First-principles data

Within optB88-vdW, Zr3MoRu2Si3 (zirconium molybdenum ruthenium silicide) (No. 38) (remark: doubtful: the average over energy may be far from the value at the Fermi level itself, and can even change the other way) is found to have an electronic DOS in a window of about ±0.2 eV centered on the Fermi energy of 0.357 states/eV per atom.
Within HSE06, BaCaTaNbO6 (No. 216) (under uniaxial strain of +1% in the [001] direction) is found to have an electronic DOS in a window of about ±0.2 eV centered on the Fermi energy of 0.225 states/eV per atom, a strain energy E_s of 1.303 meV per atom and an axial stress under uniaxial loading (tensile positive) of 3.036 GPa.
Within GGA-PBEsol, FeNi2Te4 (iron nickel telluride) (No. 12) is found to have an electronic DOS in a window of about ±0.2 eV centered on the Fermi energy of 0.807 states/eV per atom, a degree of spin polarisation around E_F of -9.24 % and a largest on-site spin moment of 0.352 μ_B.
Within r2SCAN+D4+SOC, InB3N3Sb (No. 8) is found to have an electronic DOS in a window of about ±0.2 eV centered on the Fermi energy of 0.167 states/eV per atom.
Within HSE06, Tl4SSe (C2/m) (-1.6% biaxial strain in the (010) plane) is found to have an electronic DOS in a window of about ±0.2 eV centered on the Fermi energy of 0.043 states/eV per atom.
HfOs4Zn2Ge (P4/mmm) was studied in HSE06, where its electronic DOS in a window of about ±0.2 eV centered on the Fermi energy equals 0.659 states/eV per atom, its Hill shear modulus equals 110.5 GPa, its Young's modulus (Voigt–Reuss–Hill average) equals 288.1 GPa, its elastic modulus C11 equals 413.8 GPa, its elastic modulus C12 equals 112.7 GPa and its elastic modulus C13 equals 200.9 GPa.
intermetallic Ni2Pd2Sn3 (No. 38) was studied in GGA-PBEsol, where its electronic DOS in a window of about ±0.2 eV centered on the Fermi energy equals 0.501 states/eV per atom, its Hill shear modulus equals 30.16 GPa, its Young's modulus (Voigt–Reuss–Hill average) equals 83.05 GPa, its polycrystalline Poisson's ratio ν (Hill average) equals 0.377, its v_L (polycrystal) equals 4.035 km s⁻¹ and its transverse sound velocity v_t of the polycrystalline aggregate equals 1.794 km s⁻¹.
Within GGA-PBEsol, SrRuO3 (Imma) (-2% biaxial strain in the (010) plane) is found to have an electronic DOS in a window of about ±0.2 eV centered on the Fermi energy of 0.571 states/eV per atom, a degree of spin polarisation around E_F of -11.51 %, a largest on-site spin moment of 1.088 μ_B, a strain energy E_s of 12.31 meV per atom and an average in-plane normal stress (+ tensile, − compressive) of -7.857 GPa. In experiments on unstrained SrRuO3 (Pnma), the ordered moment is 1.4 μB (for Ru, neutron powder diffraction).
intermetallic PtNi2CuTi4 (No. 99) (cell parameters taken from PtNi2CuAl4) was studied in GGA-PBEsol, where its electronic DOS in a window of about ±0.2 eV centered on the Fermi energy equals 1.357 states/eV per atom, its elastic modulus C11 equals 214.8 GPa, its elastic modulus C12 equals 264.0 GPa, its elastic modulus C13 equals 272.9 GPa, its elastic modulus C33 equals 230.6 GPa and its elastic modulus C44 equals 75.59 GPa.
PbCd2SnTe4 (lead cadmium tin telluride) (No. 47) was studied in r²SCAN, where its electronic DOS in a window of about ±0.2 eV centered on the Fermi energy equals 0.161 states/eV per atom.
Within BLYP, WV2C (tungsten vanadium carbide) (No. 63) (under uniaxial strain of +1% in the [100] direction) is found to have an electronic DOS in a window of about ±0.2 eV centered on the Fermi energy of 0.498 states/eV per atom.
Within LDA, Pt (No. 166) is found to have an electronic DOS in a window of about ±0.2 eV centered on the Fermi energy of 1.798 states/eV per atom, an average v_F of 3.582 10⁵ m/s and a structural energy difference ΔE relative to the fcc phase of 41.65 meV per atom.
Within MS0, NiFe3O6 (nickel iron oxide) (No. 65) (under uniaxial strain of -4.5% in the [001] direction) is found to have an electronic DOS in a window of about ±0.2 eV centered on the Fermi energy of 0.188 states/eV per atom, a degree of spin polarisation around E_F of -30.50 % and a largest on-site spin moment of 3.992 μ_B.
Within LDA, CSi3 (No. 115) is found to have an electronic DOS in a window of about ±0.2 eV centered on the Fermi energy of 0.118 states/eV per atom.
Within r²SCAN, intermetallic Ni2CuAl3 (No. 156) (cell parameters taken from Ni2AgAl3) is found to have an electronic DOS in a window of about ±0.2 eV centered on the Fermi energy of 0.457 states/eV per atom, a Hill shear modulus of 44.25 GPa, a Young's modulus (Voigt–Reuss–Hill average) of 114.8 GPa, an elastic modulus C11 of 148.1 GPa, an elastic modulus C12 of 79.48 GPa and an elastic modulus C13 of 45.68 GPa.
Within SG4, intermetallic Hf3CoBi (No. 11) is found to have an electronic DOS in a window of about ±0.2 eV centered on the Fermi energy of 0.769 states/eV per atom.
SnSe (tin selenide) (No. 221) (cell parameters taken from SnTe) was studied in optPBE-vdW, where its electronic DOS in a window of about ±0.2 eV centered on the Fermi energy equals 0.526 states/eV per atom and its average v_F equals 3.990 10⁵ m/s.
Ta5W2 (C2/m) was studied in r²SCAN, where its electronic DOS in a window of about ±0.2 eV centered on the Fermi energy equals 0.877 states/eV per atom, its Hill shear modulus equals 82.19 GPa, its Young's modulus (Voigt–Reuss–Hill average) equals 220.2 GPa, its polycrystalline Poisson's ratio ν (Hill average) equals 0.340, its v_L (polycrystal) equals 4.410 km s⁻¹ and its transverse sound velocity v_t of the polycrystalline aggregate equals 2.174 km s⁻¹.
PdAg2S (palladium silver sulfide) (No. 63) was studied in HSE06, where its electronic DOS in a window of about ±0.2 eV centered on the Fermi energy equals 0.075 states/eV per atom.
Within r²SCAN, Mn2CoSi3 (manganese cobalt silicide) (No. 65) (remark: not the ground state) is found to have an electronic DOS in a window of about ±0.2 eV centered on the Fermi energy of 0.423 states/eV per atom, a degree of spin polarisation around E_F of -49.90 % and a largest on-site spin moment of 2.114 μ_B.
Within r²SCAN, intermetallic RuPt2AgAl4 (No. 166) is found to have an electronic DOS in a window of about ±0.2 eV centered on the Fermi energy of 0.148 states/eV per atom.
Within HSE06, LaRu2Zn2C (P4/mmm) is found to have an electronic DOS in a window of about ±0.2 eV centered on the Fermi energy of 0.363 states/eV per atom, a Hill shear modulus of 94.79 GPa, a Young's modulus (Voigt–Reuss–Hill average) of 236.3 GPa, an elastic modulus C11 of 350.5 GPa, an elastic modulus C12 of 104.8 GPa and an elastic modulus C13 of 74.47 GPa.
Within GGA-PBEsol, TaNbB3 (tantalum niobium boride) (No. 38) (under uniaxial strain of +1.5% in the [010] direction) is found to have an electronic DOS in a window of about ±0.2 eV centered on the Fermi energy of 0.264 states/eV per atom, a strain energy E_s of 2.571 meV per atom and an axial stress under uniaxial loading (tensile positive) of 6.008 GPa.
Within vdW-DF2, intermetallic Ti3Sn (No. 59) (under uniaxial strain of +2% in the [001] direction) is found to have an electronic DOS in a window of about ±0.2 eV centered on the Fermi energy of 1.165 states/eV per atom.
InPS2 (R-3m) was studied in HSE06, where its electronic DOS in a window of about ±0.2 eV centered on the Fermi energy equals 0.188 states/eV per atom and its average v_F equals 8.162 10⁵ m/s.
Ti2CN (No. 12) was studied in OFR2, where its electronic DOS in a window of about ±0.2 eV centered on the Fermi energy equals 0.325 states/eV per atom.
Within LDA, Sr3BiO6 (strontium bismuth oxide) (No. 148) (under uniaxial strain of -0.5% in the [0001] direction) (remark: doubtful: the average over energy may be far from the value at the Fermi level itself, and can even change the other way) is found to have an electronic DOS in a window of about ±0.2 eV centered on the Fermi energy of 1.155 states/eV per atom.
CaRuCuSi2 (calcium ruthenium copper silicide) (No. 119) ((001) in-plane biaxial strain of -1.5%, no out-of-plane cell relaxation) was studied in r²SCAN, where its electronic DOS in a window of about ±0.2 eV centered on the Fermi energy equals 0.514 states/eV per atom and its average in-plane normal stress (+ tensile, − compressive) equals -3.987 GPa.
Within GGA-PBEsol, V4N (vanadium nitride) (No. 221) ((110) in-plane biaxial strain of +1%, no out-of-plane cell relaxation) is found to have an electronic DOS in a window of about ±0.2 eV centered on the Fermi energy of 1.262 states/eV per atom, a strain energy E_s of 3.419 meV per atom and an average in-plane normal stress (+ tensile, − compressive) of 4.631 GPa.
Zr2NbSi2 (zirconium niobium silicide) (No. 127) was studied in rev-vdW-DF2, where its electronic DOS in a window of about ±0.2 eV centered on the Fermi energy equals 0.420 states/eV per atom.
Within r²SCAN, VP4 (vanadium phosphide) (No. 15) is found to have an electronic DOS in a window of about ±0.2 eV centered on the Fermi energy of 0.454 states/eV per atom.
Ru (uniaxially strained by +1.5% along [11-20], zero transverse strain) was studied in LDA, where its electronic DOS in a window of about ±0.2 eV centered on the Fermi energy equals 0.783 states/eV per atom, its average v_F equals 6.645 10⁵ m/s, its strain energy E_s equals 4.954 meV per atom and its axial stress under uniaxial loading (tensile positive) equals 9.284 GPa.